compound	symmetry	case	theory	remark	result	expt.
rubidium lithium iridium chloride (Rb2LiIrCl6)	I4/m	-	hybrid DFT (HSE06)	doubtful	hole mass (harmonic mean over directions) 2.122 m_e	-
cesium lithium cadmium selenide (CsLiCdSe2)	I-4m2	-	DFT-PBEsol	-	lowest optical phonon at the zone centre (negative if imaginary) 50.13 cm⁻¹; mean electronic relative permittivity 5.373; mean lattice thermal conductivity at 300 K 1.162 W/(m K); lattice thermal conductivity across the c axis at 300 K 1.375 W/(m K); lattice thermal conductivity along the c axis at 300 K 0.736 W/(m K); mean lattice thermal conductivity at 300 K with a single isotope of each element 1.173 W/(m K)	-
PdTe2	Pa-3	-	PET-OMAD-S (machine-learned potential)	-	volume 23.8 Å³/atom	PdTe2 (P-3m1): volume = 23.90 Å³/atom (113 K, diffraction)
InAl2AsBi2	P3m1	using the InAl2AsSb2 cell parameters	DFT-PBEsol	without LO-TO splitting	highest zone-center phonon 319 cm-1	-
strontium calcium telluride (Sr4CaTe5)	I4/mmm	-	PET-OMat-S (machine-learned potential)	-	volume 37.0 Å³/atom	-
KSrPdAg	Amm2	-	SevenNet-l3i5 (machine-learned potential)	-	lowest optical phonon at the zone centre (negative if imaginary) 59.83 cm⁻¹	-
CaSb2HfO6	R3	-	DFT (r2SCAN)	doubtful	bulk modulus 67 GPa	-
rubidium copper gold oxide (Rb2CuAuO4)	Amm2	-	hybrid DFT (HSE06)	-	lattice constant c 12.08 Å; density 4.895 g/cm³; mean distance to the nearest neighbour 2.092 Å	-